## WMoSe₃Te, isolated sheet, +1.5% in-plane uniaxial strain perpendicular to the shortest lattice vector, other dimensions fixed
RPBE results
calculated band gap E_g: 1.2 eV

## LaYAl₂O₆ (space group R32, no. 155), -1.2% equibiaxial strain in (0001)
PET-OMat-S (machine-learned potential) results
energy difference ΔE with respect to the unstrained lattice: 4.343 meV atom⁻¹
average of the two in-plane principal stresses (tension taken as positive): -5.485 GPa

## RuFe₂Ni (space group P4/mmm, no. 123), +3% strain along the [001] axis, no transverse cell relaxation
r2SCAN meta-GGA results
density of states within about 0.2 eV of the Fermi energy: 1.035 states/eV per atom
mean Fermi speed: 2.392 10⁵ m/s
spin polarisation in the vicinity of the Fermi level: -36.22 %
maximum site-projected spin moment: 3.145 μ_B

## Ga₇AlP₂As₆ (space group R3, no. 146)
DFT (PBEsol) results
unit-cell edge length a: 9.698 Å
unit-cell edge length c: 11.89 Å
theoretical density: 5.279 g/cm³
average nearest-neighbor distance: 2.392 Å
min. As–1NN distance: 2.422 Å
maximum first-shell As–neighbour separation r_max: 2.501 Å

## AlGa₃N₄ (space group Pm, no. 6)
DFT (PBEsol) results
calculated band gap E_g: 2.4 eV
lab value: AlGa3N4 (alloy, P63mc): band gap = 3.95 eV (film, 106 nm, 300 K, spectroscopic ellipsometry)

## WMo3S8 (space group Imm2)
PBE+D3(BJ) results
calculated smallest valence-to-conduction band gap at the same k-point: 1.497 eV

## BaPbZr₂O₆ (space group P4/mmm, no. 123)
DFT (PBEsol) results
mean atomic volume: 14 Å³ per atom

## GaAl3As4 (space group R3m)
LAK results
remark: doubtful: it includes the strain energy of another functional's geometry
formation energy per atom: -0.5 eV atom⁻¹